First-principles data

CuBC$_{4}$N$_{4}$ in P-43m, Mo at the Cu position, substitution level 1/4 by HSE12s (remark: doubtful: the run may have ended in a false, metastable or unconverged electronic or spin state) -> computed largest E$_{g}$ near the Fermi energy 1.423 eV
Sn3O4 in P21/c, Zr substituting for Sn (6-fold site), 16.7% Zr by r²SCAN-L -> computed largest E$_{g}$ near the Fermi energy 2.059 eV, computed energy separation between the highest filled and lowest empty states 2.059 eV; vs measured: Sn3O4 (P21/c): band gap = 2.46 eV (powder, nanostructure, UV-vis diffuse reflectance)
cubic V$_{2}$HfO$_{7}$ in Pa-3, Sc at the Hf position, substitution level 1/4 by HISS -> computed largest E$_{g}$ near the Fermi energy 4.671 eV, computed energy separation between the highest filled and lowest empty states 0.000 eV, net spin magnetic moment per cell 1 Bohr magnetons, maximum site-projected spin moment 0.089 Bohr magnetons
AlScY$_{2}$O$_{6}$ in C2/m by HSE06 -> computed largest E$_{g}$ near the Fermi energy 5.891 eV, computed energy separation between the highest filled and lowest empty states 5.891 eV
wurtzite BeO in P63mc by HSE06 -> computed largest E$_{g}$ near the Fermi energy 9.637 eV, computed energy separation between the highest filled and lowest empty states 9.637 eV; vs measured: band gap = 10.6 eV (wurtzite)
Mo$_{4}$SSe$_{5}$Te$_{2}$ in P1, neutral S antisite on the Mo site (site 1 of 4), periodic cell with 24 atoms by r²SCAN+SOC -> computed largest E$_{g}$ near the Fermi energy 0.262 eV
ZnGaInO$_{4}$ in R3m by r²SCAN+D4 -> computed largest E$_{g}$ near the Fermi energy 1.797 eV, computed energy separation between the highest filled and lowest empty states 1.797 eV; vs measured: ZnGaInO4 (R-3m): band gap = 3.5 eV (single crystal)
HfGa$_{2}$MgO$_{6}$ in R3, Zn at the Mg position, substitution level 1/4 by HSE06 -> computed largest E$_{g}$ near the Fermi energy 5.211 eV, computed energy separation between the highest filled and lowest empty states 5.211 eV
Pb$_{4}$Se$_{3}$Te in Cmmm, neutral Se antisite on the Pb site (next to 4 Se and 2 Te), periodic cell with 32 atoms by HSE06 -> computed largest E$_{g}$ near the Fermi energy 0.471 eV, computed energy separation between the highest filled and lowest empty states 0.471 eV
6H-Ta$_{2}$Ba$_{4}$O$_{9}$ in P6$_{3}$/m, Ca at the Ba position (site 3 of 3), substitution level 1/8 by PBE0 -> computed largest E$_{g}$ near the Fermi energy 6.185 eV, computed energy separation between the highest filled and lowest empty states 6.185 eV
Ga5Al3P2As6 in Pm, neutral Ga vacancy (site 2 of 5), 32-atom cell by r²SCAN -> computed largest E$_{g}$ near the Fermi energy 1.022 eV, computed energy separation between the highest filled and lowest empty states 0.000 eV
CuAu-ordered InCuS$_{2}$, Si at the In position, substitution level 1/8 by GAM -> computed largest E$_{g}$ near the Fermi energy 0.482 eV, computed energy separation between the highest filled and lowest empty states 0.000 eV; vs measured: undoped InCuS2 (I-42d): band gap = 1.53 eV (bulk)
Ge7Si7C2 in P1, Sn substituting for Si (site 2 of 7), 1 in 14 by HSE06 -> computed largest E$_{g}$ near the Fermi energy 0.220 eV, computed energy separation between the highest filled and lowest empty states 0.220 eV
HgCrF6 in R-3 by HSE06 (remark: doubtful) -> computed largest E$_{g}$ near the Fermi energy 2.888 eV
fergusonite NbYO$_{4}$ in C2/c by DD-RSH-CAM -> computed largest E$_{g}$ near the Fermi energy 6.281 eV, computed energy separation between the highest filled and lowest empty states 6.281 eV; vs measured: optical gap = 4.4 eV (at an unstated temperature, from Tauc plots of transmittance, on a single crystal)
Ti$_{2}$PbCaO$_{6}$ in Amm2 by HSE06 -> computed largest E$_{g}$ near the Fermi energy 3.559 eV, computed energy separation between the highest filled and lowest empty states 3.559 eV
La3ScO6 in Cmc21, H substituting for O (site 1 of 4), 1 in 24 by RS-DDH (remark: doubtful: the cells may differ in a second way, such as a distortion that only some of them made, so their differences needn't come from the stated change) -> computed largest E$_{g}$ near the Fermi energy 4.408 eV, computed energy separation between the highest filled and lowest empty states 1.278 eV
ZnCaBaSe$_{3}$ in Cmcm, Na at the Ca position, substitution level 1/6 by HSE06 -> computed largest E$_{g}$ near the Fermi energy 2.792 eV, computed energy separation between the highest filled and lowest empty states 0.000 eV
Sn2Pt2S7Te in Cm, neutral Sn-on-Pt antisite, 24-atom cell by TASK -> computed largest E$_{g}$ near the Fermi energy 1.045 eV, computed energy separation between the highest filled and lowest empty states 1.045 eV
SiN2 in Pa-3, B substituting for N, 1 in 16 by evGW0@r²SCAN -> computed largest E$_{g}$ near the Fermi energy 3.249 eV, computed energy separation between the highest filled and lowest empty states 1.320 eV
CsGaBr4 in Pnma, neutral Ga vacancy, 24-atom cell by HSE06 (remark: doubtful) -> computed largest E$_{g}$ near the Fermi energy 1.695 eV
La$_{4}$Ba$_{3}$O$_{9}$ in R3, Y at the La position (site 4 of 4), substitution level 1/8 by r²SCAN -> computed largest E$_{g}$ near the Fermi energy 3.350 eV, computed energy separation between the highest filled and lowest empty states 3.350 eV
Ta$_{2}$O$_{5}$ in Cmmm, Bi at the Ta position, with 12.5% bismuth by HSE06 -> computed largest E$_{g}$ near the Fermi energy 2.818 eV, computed energy separation between the highest filled and lowest empty states 2.818 eV; vs measured: undoped Ta2O5 (Amm2): band gap = 4.0 eV (powder, diffuse reflectance)
Rb4SSe in R-3m, neutral Se-on-S antisite, 24-atom cell by TPSS -> computed largest E$_{g}$ near the Fermi energy 2.330 eV, computed energy separation between the highest filled and lowest empty states 2.330 eV